First-principles data

pyrochlore Lu2Ti2O7 (space group Fd-3m, no. 227); PBE0; theoretical direct gap Eg,dir 5.102 eV
W; PBE; volume per atom 16.2 A^3/atom [expt.: volume = 15.85 Å³/atom (298 K, diffraction)]
AgTiCo6C2 (space group P4/mmm, no. 123); PBE (remark: doubtful: it includes the strain energy of another functional's geometry); formation energy from the elements -0.05 eV per atom
Sb (space group Pm-3m), at 0.5 GPa; PET-MAD-S 1.6 (machine-learned potential); Voigt–Reuss–Hill shear modulus 26.40 GPa; E_Hill 68.30 GPa; C11 133.5 GPa; C12 16.01 GPa; C44 14.41 GPa [expt.: Sb (R-3m) at ambient pressure: shear modulus = 20.6 GPa, Young's modulus = 77.9 GPa (as-cast)]
GaB4N3Sb2 (space group R3m, no. 160); PBEsol; DOS within ~0.2 eV of EF 0.210 states/eV per atom
Au2NiAg (space group F-43m, no. 216), at 10 GPa; PBE; mean magnitude of the group velocity on the Fermi surface 5.895 10⁵ m/s
Er4Co7Ga6 (space group Im-3m, no. 229); PBE; formation energy from the elements -0.37 eV per atom
ScInAlN3 (space group P3m1, no. 156), -0.75% biaxial strain in the (10-10) plane; MACE-MPA-0 (machine-learned potential); volume per atom 10.9 A^3/atom
MgZnO2 (space group P4/mmm, no. 123), +1.5% biaxial strain in the (001) plane, other dimensions held; PBEsol; average nearest-neighbour interatomic distance 2.119 Å; shortest bond length from Zn to its first coordination sphere 2.119 Å; maximum distance from Zn to its first-shell neighbors 2.156 Å
Pb2SnTiO6 (space group R3m, no. 160), -1.6% uniaxial strain along [0001]; PBE; volume per atom 13.3 A^3/atom
InBAlN3 (space group P21), -3.6% uniaxial strain along [010]; HSE06@PBE; theoretical direct gap Eg,dir 3.743 eV
Cs2Sn2Cl3Br3 (space group P-4m2, no. 115), +3.6% uniaxial strain along [100], other dimensions held; LDA; total energy per atom referenced to zero strain 6.235 meV per atom; tension-positive uniaxial stress 1.659 GPa
Ba2TiTaO6 (space group P4/mmm, no. 123); SCAN; theoretical band gap 0.00 eV
RhCu (space group R-3m, no. 166); r²SCAN (remark: doubtful: it includes the strain energy of another functional's geometry); formation energy from the elements 0.07 eV per atom
zinc-blende BP (space group F-43m, no. 216); PBEsol; theoretical band gap 1.14 eV [expt.: band gap = 2.0 eV (298 K)]
LaLuO3 (space group R-3c); r²SCAN; volume per atom 14.7 A^3/atom
PbAl2Te4 (space group I422, no. 97); SCAN (remark: without LO-TO splitting); ω_max(Γ) 348 1/cm
NbMoReWS8 (space group Pmm2, no. 25); PBE (remark: doubtful: it includes the strain energy of another functional's geometry); formation energy from the elements -0.84 eV per atom
Ti3Pd4NiSi8 (space group Pm, no. 6); LAK; DOS within ~0.4 eV of EF 0.377 states/eV per atom
Ga2AlN2P (space group P3m1, no. 156); r2SCAN+D3(BJ); DOS within ~0.4 eV of EF 0.050 states/eV per atom
Pb2SrIrO6 (space group Fm-3m, no. 225), at 9 GPa; LDA; DOS within ~0.2 eV of EF 0.511 states/eV per atom
trigonal Te (space group P3_121, no. 152); HSE06 (remark: doubtful: it includes the strain energy of another functional's geometry); ΔE relative to P3221 0.01 meV per atom
ScPb2TaO6 (space group Amm2, no. 38); LAK; volume per atom 14.3 A^3/atom
La2AgGaSb4 (space group P-4m2, no. 115); PET-OMAD-S (machine-learned potential) (remark: doubtful: it relaxed to a cell whose proportions differ from the given one's by over 8%); C44 11.07 GPa; νH 0.375; aggregate compressional wave velocity VP 3.230 km s⁻¹; transverse sound velocity vt of the polycrystalline aggregate 1.444 km s⁻¹; elastic Debye temperature θD 164.9 K